Calculated properties

HSE predicts that LiAuTe (Cmcm, orthorhombic) has a net magnetic moment μ of 0.00 μB per atom.
r²SCAN gives La₂AlO₃N (I4mm, tetragonal) a net magnetic moment μ of 0.00 μB per atom.
r2SCAN+rVV10 predicts that Ba3HBr5 (Amm2) has a formation energy of -2.24 eV/atom.
HSE predicts that RbSbSe2 (C2/c) has a calculated band gap of 2.03 eV.
HSE predicts that MgAl2S4 (R-3m) has a calculated smallest direct band-gap energy Eg,dir of 3.17 eV. In the lab, MgAl2S4 (Pnma) shows a band gap of 4.14 eV (single crystal, 300 K, optical energy gap).
r2SCAN, from the optical spectrum predicts that CaMgCd₄ (P6/mmm, hexagonal) has a conduction-electron plasma energy of 6.35 eV.
r²SCAN predicts that Mg2PtSi (P63/mmc) has a ρ_calc of 6.69 g/cm³, a decomposition energy ΔEd (compound minus competing phases) of -12 meV per atom, a cohesion energy of 4.11 eV/atom and an electronic density of states at the Fermi level N(EF) of 0.20 per eV per atom.
PET-OMAD, anharmonic (SCPH), static frequency at 300 K (on a structure that the potential relaxed and DFT didn't) predicts that CsRbNa₂O₄ (P3̄m1, trigonal) (temperature: 300) has a lowest static optical phonon frequency at Γ (SCPH, ML potential, 300 K) of 49 cm^-1.
GGA-PBEsol predicts that TcPtB (R3̄m, rhombohedral) has a volume of 11.8 Å³/atom.
r²SCAN predicts that DyPaN₂ (R3̄m, rhombohedral) has a ρ_calc of 11.81 g/cm³, a decomposition energy ΔEd (compound minus competing phases) of 26 meV per atom and an electronic density of states at the Fermi level N(EF) of 0.40 per eV per atom.
rev-vdW-DF2 gives AuBrCl2 (C2/m) a calculated band gap of 0.83 eV.
Boltzmann equation in PET-MAD, on a structure that the potential relaxed and DFT didn't gives TlBaI₃ (Pnma, orthorhombic) (temperature: 250) a direction-averaged lattice thermal conductivity at 250 K from the phonon BTE with a machine-learning interatomic potential of 0.31 W m⁻¹ K⁻¹, a maximum directional lattice thermal conductivity κ_lat at T = 250 K (BTE with MLIP force constants) of 0.43 W m⁻¹ K⁻¹, an anisotropy factor κ_lat(max)/κ_lat(min) at T = 250 K from the BTE with MLIP force constants of 1.75, a mean phonon thermal conductivity κph at 250 K for isotopically pure material (Boltzmann transport, machine-learned force field) of 0.31 W m⁻¹ K⁻¹, a mean relative phonon linewidth at 250 K (BTE, machine-learning potential) of 6.7 % and a coherence fraction κC/κL at 250 K (MLIP, BTE) of 34 %.